We ran LDA on As₂Te₅ (C2/m) and found that its volume is 29.2 A^3/atom.
We ran PBEsol on the lithium silver arsenide Li₂AgAs (P6₃/mmc) and found that its volume is 16.6 A^3/atom.
We ran HSE03+SOC on Ru2PtCuAl2 (C2) and found that its volume is 13.6 A^3/atom.
When CdIn₂SiO₆ (R3̄) is calculated with PBEsol, the volume is 11.4 A^3/atom.
We ran LDA on Rb₂H₂S (I4/mmm) and found that its volume is 21.0 A^3/atom.
When L21 VRu₂Ga is calculated with PBEsol, the volume is 13.2 A^3/atom.
Experimentally, CoIn2 (Fddd) has a volume of 18.46 Å³/atom (diffraction). When CoIn2 (P4/mmm) is calculated with r2SCAN+rVV10, the volume is 18.9 A^3/atom.
When In₄TeN₃ (Pm3̄m) is calculated with PET-OMAD-S (machine-learned potential), the volume is 17.5 A^3/atom.
When the Mo-Ni compound MoNi (Pmma) is calculated with r²SCAN, the volume is 12.9 A^3/atom.
We ran HSE06+D3(BJ) on SbN₂S₂ (C2/m) and found that its volume is 22.2 A^3/atom.
When the Sr-Ca-Cu-Ga compound SrCaCu₂Ga₂ (P3̄m1) is calculated with r2SCAN+SOC, the volume is 22.0 A^3/atom.
When the calcium platinum silicide Ca₂Pt₃Si (R3̄m) is calculated with HSE06, the volume is 18.0 A^3/atom.
We ran r²SCAN on Ge₂Sn (I4̄m2) and found that its volume is 26.8 A^3/atom.
When the Mg-Ni-Au compound Mg₂NiAu₃ (R3̄m) is calculated with PBEsol, the volume is 17.2 A^3/atom.
We ran PBEsol on Ge6SiC (R3m) (-0.5% uniaxial strain along [0001]) and found that its volume is 19.6 A^3/atom.
We ran r²SCAN on chalcopyrite LiInTe₂ and found that its volume is 33.4 A^3/atom.
We ran r²SCAN on Sr3Ca3GeO8 (C2/m) and found that its volume is 15.4 A^3/atom.
When SiZrCN (R3m) is calculated with MACE-MPA-0 (machine-learned potential), the volume is 11.0 A^3/atom.
We ran r2SCAN+SOC on the cesium silver chloride Cs₅AgCl₄ (I4/mmm) (uniaxial [001] strain of +1.6%) and found that its volume is 45.4 A^3/atom.
When the Ru-Co-Ni compound RuCo₂Ni₂ (R3̄m) (ε_biax = +0.8% in the (0001) plane) is calculated with MACE-MPA-0 (machine-learned potential), the volume is 11.9 A^3/atom.
We ran PBEsol on Ba2SrCu3O6 (C2/m) and found that its volume is 14.1 A^3/atom.
When the vanadium niobium carbide VNbC (R3m) is calculated with HSE06, the volume is 12.4 A^3/atom.
We ran r²SCAN on In₃Al₂P₂As₃ (Imm2) and found that its volume is 25.0 A^3/atom.
When the Ti-Pt-Al compound TiPt₄Al (Cmmm) is calculated with PBEsol, the volume is 14.8 A^3/atom.